Computed values

Q: What does rVV10 give for NiC2N2SeS (#8)?
A: The largest spin moment on one atom is 1.304 μB.

Q: What does mBEEF give for TiIrSi (Pnma)?
A: The calculated band gap is 0.0 eV.

Task: estimate the r²SCAN result for GeSi3 (Cmme).
Answer: calculated band gap 0.3 eV

Task: estimate the PBEsol result for ramsdellite-type titanium(IV) oxide (-1.2% (100) biaxial strain) (remark: without LO-TO splitting).
Answer: top optical phonon 846 cm⁻¹
As measured, unstrained TiO2 (P42/mnm) has a highest zone-centre phonon of 828 cm⁻¹ (300 K, polarised Raman).